Simulation summary

Task: estimate the LDA result for CrSiTe₃ (R-3).
Answer: max. atomic spin moment ms 2.826 Bohr magnetons and hole eff. mass (directional harmonic avg.) 0.988 m_0
Experimentally, CrSiTe3 (R-3) has an ordered moment of 2.8 μB (rhombohedral van der Waals layered, single crystal, for Cr, 2 K, isothermal magnetization).

Task: estimate the PBE result for NaInS₂ (R-3m) (remark: doubtful).
Answer: hole eff. mass (directional harmonic avg.) 0.772 m_0

Q: What does PBE give for the (111) L12 Fe₃Ge surface (t_film = 4.1 Å) (remark: doubtful: it includes the strain energy of another functional's geometry)?
A: The γ_surf is 1.5 J/m2.

Task: estimate the RPBE result for TaNbMo₂Ir₄Si₄ (Pm).
Answer: magnetization M 0.1 Bohr magnetons per atom

Q: What does optB86b-vdW give for the (001) surface of tetragonal BaO2 (I4/mmm) (6.8 Å film) (remark: doubtful: it includes the strain energy of another functional's geometry)?
A: The γ_surf is 0.5 J/m2.

Task: estimate the LDA result for a nanosheet of rhombohedral WS₂ (1-layer slab).
Answer: cleaving energy 0.2 J/m2

Q: What does PBEsol give for the (11-20) surface of delafossite LaCuO2 (R-3m) (5.7 Å film)?
A: The electron affinity is 1.6 eV.

Task: estimate the r2SCAN result for the (010) TlTaS₃ surface (Pnma) (t_film = 5.2 Å).
Answer: ionization energy 6.5 eV

Task: estimate the PET-OMat-S (machine-learned potential) result for the (10-10) AuFeTe₂ surface (P-3m1) (t_film = 3.6 Å).
Answer: γ_surf 0.3 J/m2

Q: What does MACE-MPA-0 (machine-learned potential) give for the (110) Pb₂SnSe₂Te surface (I4/mmm) (t_film = 9.2 Å)?
A: The γ_surf is 0.2 J/m2.

Q: What does r2SCAN give for B1 YSe?
A: The mean density of states in a window of roughly ±0.4 eV centred on EF is 0.499 states/eV per atom.

Q: What does PET-MAD-S 1.6 (machine-learned potential) give for PtCuAl₃ (P3m1)?
A: The bulk modulus K is 125 GPa.